Computed values

Calculations on rhombohedral Li2TaNbO6 (R3) with PBE yield a calculated bandgap energy of 3.56 eV.

Calculations on alpha-VSO5 (spin-unpolarized) with PBEsol yield an a-axis length of 6.272 angstrom, a unit-cell edge length c of 4.028 angstrom, a D_calc of 3.416 g/cc and a mean nearest-neighbour distance of 1.517 angstrom. In experiments on VSO5 (α, P4/n), the density is 3.36 g/cm³ (powder, X-ray density). In experiments on VSO5 (P4/n), a = 6.261, c = 4.101 Å (diffraction).

With MACE-MPA-0 (machine-learned potential), we obtain for monoclinic Ta3NbN4O4 (Cm) a Hill shear modulus of 63.34 GPa, a Hill Young's modulus E_H of 171.3 GPa, a Poisson's ratio (Hill) of 0.352, a polycrystalline longitudinal elastic wave velocity v_l of 6.085 km/s, a transverse elastic wave velocity in the polycrystal of 2.907 km/s and a Θ_D (elastic) of 404.3 K.

Calculations on Ca3SO6 (Cmcm) (at 2 GPa) with LDA yield a calculated E_g^dir of 1.868 eV.

With PBE+D3(BJ), we obtain for In3GaSe2S2 (P3m1) (at 1.5 GPa) a calculated E_g^dir of 0.610 eV.

With PET-OMat-S (machine-learned potential), we obtain for orthorhombic Mn2Fe5Ni (Amm2) (remark: without LO-TO splitting) an ω_max(Γ) of 304 1/cm.

Calculations on a freestanding sheet of boron nitride (+1.6% equibiaxial in-plane strain) with PW91 (remark: without LO-TO splitting) yield an ω_max(Γ) of 1259 1/cm.

Calculations on trigonal Si3CGe2 (P3m1) (at 4 gigapascals) with PBEsol yield a volume change of -3.926 %.

With CHGNet 0.3.0 (machine-learned potential), we obtain for rhombohedral MgCd2CoO4 (R3m) (remark: not the ground state) a Hill shear modulus of 22.19 GPa, a Hill Young's modulus E_H of 61.39 GPa, a C11 of 119.7 GPa, a C12 of 65.07 GPa, a C13 of 67.27 GPa and a C33 of 160.4 GPa.

Calculations on rhombohedral Sb (R-3m) with PBE+SOC (remark: doubtful: the k-mesh, or the interpolation on it, may be too coarse) yield an electronic DOS in a window of about ±0.2 eV centered on the Fermi energy of 0.062 states/eV per atom.

Calculations on PbBiFeTiO6 (Imm2) (-0.5% biaxial strain in the (100) plane) with r2SCAN yield an atomic volume of 13.2 Å³/atom.

With MACE-MPA-0 (machine-learned potential), we obtain for monoclinic La2ScInO6 (P21/c) a Hill shear modulus of 67.17 GPa and a Hill Young's modulus E_H of 175.3 GPa.